Simulation summary

| Compound | Symmetry | System | experiment | Theory | Remark | Result |
|---|---|---|---|---|---|---|
| hafnium zirconate | No. 14 | - | - | MACE-MPA-0 (machine-learned potential) | - | energy relative to the P4/mmm structure -42.58 meV/atom |
| ZnMgO2 | No. 156 | (0001) in-plane biaxial strain of +3% | ZnMgO2 (alloy, P63mc): band gap 4.5 eV (film) | HSE06@PBE | - | calculated smallest direct gap 3.542 eV |
| In2PAs | No. 198 | - | - | PBE | - | lattice constant a 7.423 Å; density 5.449 g/cm³; mean distance to the nearest neighbour 2.597 Å |
| TiWO4 | No. 65 | +2.4% [100] uniaxial strain | - | PBE | - | lattice constant a 6.846 Å; lattice constant b 6.938 Å; lattice constant c 2.844 Å; density 7.270 g/cm³; mean distance to the nearest neighbour 2.009 Å; shortest distance from O to its first shell of neighbours 2.000 Å |
| CsMoF3 | Pm-3m | - | - | LAK | doubtful: it includes the strain energy of another functional's geometry | energy of formation -2.21 eV/atom |
| strontium metagermanate | No. 155 | - | - | PBE | doubtful | hole mass (harmonic mean over directions) 2.345 m_e |
| Co3Ir3MoTa | No. 38 | (010) in-plane biaxial strain of -1.5% | - | PBEsol | - | volume 12.9 Å³/atom |
| W2GaCuO8 | No. 3 | (001) in-plane biaxial strain of +3% | - | PET-MAD-S 1.6+D3(BJ) (machine-learned potential) | - | energy relative to the unstrained cell 12.31 meV/atom; mean in-plane stress, positive in tension 5.821 GPa |
| PbHfSr2O6 | No. 225 | - | - | LDA | - | lowest optical phonon at the zone centre (negative if imaginary) -199.6 cm⁻¹ |
| BNT | No. 99 | - | - | PBE | - | volume 13.3 Å³/atom |
| CoCdO2 | No. 115 | +1% [110] uniaxial strain | - | PBEsol | - | largest spin moment on one atom 2.304 μB; energy relative to the unstrained cell 0.074 meV/atom; uniaxial stress, positive in tension 0.275 GPa |
| SnTiSe4 | - | freestanding sheet, +1.5% equibiaxial in-plane strain | - | PBE | - | mean distance to the nearest neighbour 2.626 Å; height between the outermost atoms 3.115 Å; shortest distance from Sn to its first shell of neighbours 2.736 Å; longest distance from Sn to its first shell of neighbours 2.796 Å |